Calculated properties

DFT (r2SCAN) predicts that paraelectric CsH2PO4 has a B0 of 24 GPa.
HSE06+D3 predicts that L12 FeNi3 has a B0 of 200 GPa.
r²SCAN+D3 predicts that cubic Bi12GeO20 (I23, no. 197) has a B0 of 67 GPa. Experimentally, it has a bulk modulus of 63.3 GPa.
r²SCAN+rVV10 gives dwornikite (NiSO4·H2O) a B0 of 74 GPa. In experiments on it, the bulk modulus is 63.4 GPa (single crystal, single-crystal XRD in a diamond-anvil cell to 2.3 GPa).
r²SCAN+D4 predicts that zircon-type TbVO4 has a B0 of 145 GPa. When TbVO4 (I41/amd) is measured, the bulk modulus is 122 GPa (zircon, powder, 300 K, high-pressure synchrotron XRD).
vdW-DF-cx gives cubic ThO2 (Fm-3m, no. 225) a B0 of 201 GPa. Experimentally, it has a bulk modulus of 193 GPa (298 K).
revTPSS gives rock-salt AgCl a B0 of 50 GPa. When it is measured, the bulk modulus is 44 GPa.
vdW-DF2 predicts that rock-salt EuTe has a B0 of 31 GPa. In experiments on it, the bulk modulus is 40 GPa.
rev-vdW-DF2 gives InN a B0 of 127 GPa. In the lab, it shows a bulk modulus of 126 GPa (wurtzite).
BEEF-vdW gives chalcopyrite AgGaSe2 (I-42d) a B0 of 45 GPa. In the lab, AgGaSe2 (I-42d) shows a bulk modulus of 54.8 GPa (chalcopyrite).
DFT (r2SCAN) predicts that α-Mg3Bi2 has a B0 of 41 GPa. When Mg3Bi2 (P-3m1) is measured, the bulk modulus is 37 GPa (trigonal CaAl2Si2-type, 300 K, equation of state fit to powder XRD).
revPBE+D3 predicts that Cu6Sn5 (C2/c) has a B0 of 100 GPa. Experimentally, it has a bulk modulus of 84.4 GPa (ultrasonic pulse-echo).
optB88-vdW gives RuB2-type OsB2 a B0 of 303 GPa. Experimentally, OsB2 (Pmmn) has a bulk modulus of 365 GPa.
BLYP predicts that YGG (Y3Ga5O12) has a B0 of 144 GPa. In the lab, it shows a bulk modulus of 175 GPa (garnet, single crystal, from measured elastic constants, Brillouin scattering).
rVV10 predicts that HgTe (F-43m) has a B0 of 36 GPa. Experimentally, it has a bulk modulus of 42.3 GPa.
MS2 predicts that corundum (Al2O3) has a B0 of 256 GPa. Measurements on it find a bulk modulus of 253 GPa (trigonal).
optB88-vdW gives monoclinic PbCrO4 a B0 of 51 GPa. Experimentally, it has a bulk modulus of 57 GPa (powder, 295 K, X-ray diffraction in a diamond cell).
MS2 predicts that β-LiGaO2 has a B0 of 97 GPa.
optB86b-vdW gives perovskite NdScO3 a B0 of 169 GPa.
AFQMC, under hydrostatic pressure predicts that rock-salt KBr (Fm-3m, no. 225) (r2SCAN+rVV10 optimized structure) (remark: in a supercell of 8 atoms, carried to the infinite crystal by the RPA) has a B0 of 16 GPa. When KBr (Fm-3m) is measured, the bulk modulus is 14.8 GPa.
BLYP predicts that dreyerite (BiVO4) has a B0 of 100 GPa. Experimentally, BiVO4 (C2/c) has a bulk modulus of 150 GPa.
r²SCAN0 gives sperrylite (PtAs2) a B0 of 172 GPa. In experiments on PtAs2 (Pa-3), the bulk modulus is 224 GPa (cubic pyrite, powder, synchrotron X-ray diffraction in diamond anvil cell).
DFT-PBE predicts that L10 NbIr has a B0 of 260 GPa. Experiment gives it a bulk modulus of 301 GPa (CuAu type).
r²SCAN+rVV10 gives monoclinic NbSe3 (P2_1/m, no. 11) a B0 of 45 GPa.
revPBE gives tetragonal YNi2B2C (I4/mmm, no. 139) a B0 of 175 GPa. Experiment gives it a bulk modulus of 180 GPa (body-centred tetragonal borocarbide, single crystal, resonant ultrasound spectroscopy).
r²SCAN+D3 predicts that antifluorite Mg2Ge (Fm-3m) has a B0 of 58 GPa. Experimentally, Mg2Ge (Fm-3m) has a bulk modulus of 54.6 GPa (Voigt average from measured stiffnesses).
r²SCAN+rVV10 gives cubic perovskite KNbO3 a B0 of 200 GPa. As measured, KNbO3 (orthorhombic, Amm2) has a bulk modulus of 143 GPa (300 K, isothermal, Murnaghan fit to 12 GPa, high-pressure X-ray diffraction).
HSE06+D3 predicts that half-Heusler GdPdBi has a B0 of 98 GPa.
PBE+D3 predicts that K2Zn(CN)4 (Fd-3m) has a B0 of 17 GPa.
optB86b-vdW predicts that Os (P63/mmc) has a B0 of 416 GPa. Experimentally, it has a bulk modulus of 405.2 GPa (300 K).
DFT (LDA) gives B2 RuAl (Pm-3m) a B0 of 234 GPa. Experiment gives it a bulk modulus of 208 GPa.
DFT-PBE gives TiN a B0 of 279 GPa. Experiment gives TiN (Fm-3m) a bulk modulus of 325 GPa (cubic).